Compound & Space group & System & Theory & Remark & Result & experimental value \\
\hline
gas-phase dissociation InCl3(NHMe2)⁺ (in loosely held pieces) → InCl2(NHMe2)⁺ + Cl & - & - & ωB97M-V//ωB97X-D3(BJ) & not checked against measurements & dissociation energy at 0 K 1.63 eV & - \\
P42/nmc Sr:HfO2 (6.25% Sr on the cation sublattice, 3.12% compensating V_O on the O sublattice, dopants filling adjacent (010) cation planes in sequence, indexed in the polar-phase cell) & - & stress-free, Hf30Sr2O62 cell & r2SCAN+rVV10 & this method missed its lab check; the tetragonal cell is distorted, and is tetragonal only on average & mean static permittivity (at fixed strain) 29.3; lowest principal static permittivity (at fixed strain) 23.9; middle principal static permittivity (at fixed strain) 26.0; highest principal static permittivity (at fixed strain) 38.1 & - \\
tetragonal (P42/nmc) HfO2 co-doped with 12.5 at.% Y and 12.5 at.% Ta (cation basis) & - & stress-free, one quasi-random Hf24Y4Ta4O64 cell & PBEsol & the same calculation in r2SCAN+rVV10 missed its lab check; the tetragonal cell is distorted, and is tetragonal only on average; functionals disagree widely & mean static permittivity (at fixed strain) 42.4; lowest principal static permittivity (at fixed strain) 25.9; middle principal static permittivity (at fixed strain) 44.4; highest principal static permittivity (at fixed strain) 57.0 & - \\
zinc-blende SiGe & - & Ge self-interstitial, an ordered alloy, net spin 1 μB at charge +1 and 0 μB at charge 0, in a metastable form at charge +1 & HISS & one charge is never the lowest (negative U); the same atoms are lower as another defect; one vibration describes it poorly; such values missed their lab check & Huang Rhys factor (charge +1, from the geometry of charge 0) 31; effective phonon energy (charge +1, along the +1/0 configuration coordinate) 10 meV; Huang Rhys factor (charge 0, from the geometry of charge +1) 25; effective phonon energy (charge 0, along the +1/0 configuration coordinate) 16 meV; emission width at 0 K (electron capture at charge +1) 0.13 eV & - \\
amorphous indium-zinc oxide (1:3 In:Zn) & - & Zn atom (bonded to 4 O; 2.63 Å from the defect) at an O vacancy (charge 0; the missing O was bonded to 2 In and 2 Zn; nearest metals In at 1.7 Å, Zn at 2.3 Å, In at 2.5 Å, Zn at 2.6 Å and Zn at 3.1 Å) & r2SCAN & such values missed their lab check; a learned potential made the glass; it may ionize in a larger cell; includes a lasting rearrangement of the glass & quadrupole coupling C_Q of ⁶⁷Zn -25.7 MHz; field-gradient asymmetry η 0.40 & - \\
low-density amorphous InGaZnO4 (5.24 g/cm³) & - & O atom (bonded to 1 In, 1 Ga and 1 Zn; 3.82 Å from the defect) at interstitial H (charge -1; as H on metal; nearest metals Ga at 1.5 Å, Zn at 2.7 Å, Ga at 2.8 Å, Ga at 3.0 Å and In at 3.0 Å) & HSE06 on r2SCAN geometries & such values missed their lab check; a learned potential made the glass; usually not the lowest form at this charge & quadrupole coupling C_Q of ¹⁷O 6.34 MHz & - \\
Al3Hf & I4/mmm & Al vacancy, the 2b Al site, D022 structure & LAK + defect scattering theory & not checked against measurements & residual resistivity in the dilute limit (averaged over directions) 14.1 μΩ cm per at.% & - \\
amorphous Ta2O5 with 4.7 OH per nm² & - & bis(ethylcyclopentadienyl)ruthenium adsorbed on a full inhibitor layer of ethanol (bound by EtOH + OH* → C2H5O* + H2O; 4.7 per nm²), less one molecule per cell,, 1.27 nm² cell & transition-state theory on ωB97M-V//r2SCAN+rVV10 & not checked against measurements; one patch of a glass that a learned potential made; the slab has a lower form; with estimated vibrations & Arrhenius activation energy of molecular desorption (250 °C) 0.87 eV; log10 of the rate constant of molecular desorption in s⁻¹ (150 °C) 7.8; log10 of the rate constant of molecular desorption in s⁻¹ (250 °C) 9.8; log10 of the rate constant of molecular desorption in s⁻¹ (350 °C) 11.2 & - \\
gas-phase reaction InH2F → InH2 + F & - & - & CCSD(T)//PBE0-D3(BJ) & not checked against measurements & bond dissociation enthalpy at 298 K 495.4 kJ/mol & - \\
amorphous SiBCN with 8 at.% H (Si28B24N54C8H10 model) & - & one N2 molecule & transition-state theory on r2SCAN+rVV10 & not checked against measurements; the glass is a bond-switching model; for the intact gas, which may also react with the glass; uncertain by an order of magnitude or more; a real film may be far more permeable; in some cells what the saddle joins is unconfirmed, or the top is approximate, as no saddle converged, or counted from a lower form of the glass & log10 of the permeability in mol/(m s Pa) (dilute gas, 25 °C, median over 5 cells) -38.1; log10 of the permeability in mol/(m s Pa) (dilute gas, 200 °C, median over 5 cells) -29.7; log10 of the permeability in mol/(m s Pa) (dilute gas, 400 °C, median over 5 cells) -25.4 & - \\
AlCl3 adsorbate on the clean (111) surface of iridium & - & coverage 0.98 per nm², intact & rev-vdW-DF2 & the same calculation in r2SCAN+rVV10 missed its lab check & adsorption energy (against half a free Al2Cl6 molecule) -1.32 eV & - \\
V_O in a-In-Ga-Zn-O (In:Ga:Zn = 2:3:1) & - & 174-atom sample no. 8 & r2SCAN & a learned potential made the glass; not checked against measurements; the RPA puts such levels lower in energy; corrected for the glass's own relaxation & transition level below conduction band (+2/0, between each charge's most stable site) -0.27 eV & - \\
non-crystalline In–Ga–Zn oxide with [In]:[Ga]:[Zn] = 4:2:3 & - & Zn atom (bonded to 4 O; to 5 O without the defect; 3.86 Å from the defect) at interstitial H (charge +1; as a hydroxyl; nearest metals Zn at 2.3 Å, Zn at 2.4 Å, Zn at 2.4 Å, In at 2.5 Å and Ga at 3.0 Å) & r2SCAN & such values missed their lab check; a learned potential made the glass; the sign means little, as η is near 1 & quadrupole coupling C_Q of ⁶⁷Zn -15.0 MHz; field-gradient asymmetry η 0.92 & - \\
HfN (hafnium(III) nitride) & Fm-3m & - & r2SCAN & - & lattice constant a 4.526 Å & a = 4.52 Å (experimental value quoted from Structure Reports) \\
Si(100)-(2×1), with one OH and one H on each dimer, and every OH on the same side of the row & - & band of the Hf-O stretch of O bonded to Hf and Si (mixed with the motion of the slab's own bonds; Si-O stretch of O bonded to Hf and Si; one mode per cell) at the reacting site after the step O-H* + HfCl4 → O-HfCl3* + HCl, 1.2 nm² cell & r2SCAN+rVV10 & the product may have lower forms; less sure, as it couples to atoms that were held & share of the named motion in the band 42 % & - \\
Ge (germanium) & - & vanadium diffusing interstitially, path: the lowest for long-range travel, charge +1 & DD-r2SCAN & the same calculation in r2SCAN missed its lab check & lowest principal value of the saddle's elastic dipole less the ground state's orientation average (positive if it expands the crystal) 2.5 eV; middle principal value of the saddle's elastic dipole less the ground state's orientation average (positive if it expands the crystal) 3.9 eV; highest principal value of the saddle's elastic dipole less the ground state's orientation average (positive if it expands the crystal) 5.2 eV & - \\
polar o-HfO2 (Pca21) with 12.5% Al on the cation sublattice, 3.12% compensating vacancies on the O sublattice and sequential dopant filling of neighboring cation planes normal to the a axis & - & stress-free, Hf28Al4O62 cell, uniform polarization reversal through the tetragonal structure & PBEsol & the same calculation in r2SCAN+rVV10 missed its lab check; the tetragonal structure is distorted; real films switch at far lower fields & intrinsic coercive field from the path's steepest slope (forward) 18.8 MV/cm; intrinsic coercive field from the path's steepest slope (backward) 34.1 MV/cm & - \\
silver interstitial in amorphous Ti35Al15N50 & - & relaxed from the largest voids, mean over sites & r2SCAN & not checked against measurements; a learned potential made the glass & solution energy (against bulk Ag) 1.87 eV & - \\
4H-carborundum & P6_3mc & Ti on the Si site paired with a C vacancy defect, on the hexagonal site of C and the quasi-cubic site of Si, net spin 1 μB at charge +1 and 0 μB at charge 0 & r2SCAN & the spin is unsure & mass-weighted displacement ΔQ between the charge states (+1/0) 1.23 amu^½ Å; largest displacement of an atom between the charge states (+1/0) 0.10 Å & - \\
unsupported (101) nanosheet comprising 12 cationic layers of orthorhombic Pca21-HfO2 & - & polar axis c, 1×2 cell, with 1 × (O²⁻ added on the positive face and O²⁻ taken off on the negative face) per 73 Å² cell & r2SCAN+rVV10 & not checked against measurements & mean bond length of O bound to 2 cations (at the polarization's positive face) 1.99 Å; mean Bader charge of O bound to 2 cations (at the polarization's positive face) -1.26 e; mean bond length of O bound to 3 cations (at the polarization's positive face) 2.11 Å; mean Bader charge of O bound to 3 cations (at the polarization's positive face) -1.32 e & - \\
β-gallium sesquioxide & - & C on the O site paired with a Ga self-interstitial, charge +3, on the Ga site with 4 O at 1.84 to 1.87 Å and the O site with 3 Ga at 1.84 to 1.94 Å, atom: C with 1 O at 1.56 Å and 3 Ga at 1.91 to 2.01 Å, part of the defect & HSE06 ΔSCF on r2SCAN geometries & such values missed their lab check & core-level C 1s binding-energy shift (relative to interstitial C at charge +4) -7.74 eV & - \\
PtAl & P2_13 & freestanding 1.13 nm thick membrane with (111) surface orientation, made, 16 atomic layers, unlike faces with the top one Pt-terminated and cut 0.87 Å above the next Al layer, 300 K, current along [10-1] & r2SCAN & not checked against measurements & ballistic conductance per width 3.04 G₀/nm; ballistic conductance per cross-sectional area 0.209 ×10¹⁵ S/m²; ratio to the bulk's ballistic conductance per area 1.07; ratio to the bulk's conductivity (at the same constant relaxation time) 0.576 & - \\
180° polarization domain wall on the (100) plane of orthorhombic ZrO2 (space group No. 29, Pca2_1) & - & with the tetragonal pattern kept and the polar layers in register, strained across the polar axis by -1.5% along a and 0% along b & r2SCAN+rVV10 & not checked against measurements & calculated band gap (of a single domain, on the supercell's k-mesh) 4.42 eV; calculated band gap (with the walls, on the supercell's k-mesh) 4.28 eV; valence band edge relative to a single domain's 0.03 eV; conduction band edge relative to a single domain's -0.11 eV & - \\
pristine Mo(110) & - & reaction [C4H9S]* + SiH3(NiPr2) → NiPr2* + [C4H9S]SiH3 (SiH3(NiPr2) = (diisopropylamino)silane) at a full inhibitor layer of butanethiol (bound by BuSH → C4H9S* + ½ H2; 5.9 per nm²), 1.54 nm² cell, gas at 10 Pa & transition-state theory on optB88-vdW//r2SCAN+rVV10 & not checked against measurements; from a constrained structure, not a true saddle; the final products' energy is unknown; with estimated vibrations & log10 of the net rate per site in s⁻¹, ignoring competing reactions (150 °C) -90.6; log10 of the net rate per site in s⁻¹, ignoring competing reactions (250 °C) -73.6; log10 of the net rate per site in s⁻¹, ignoring competing reactions (350 °C) -62.0 & - \\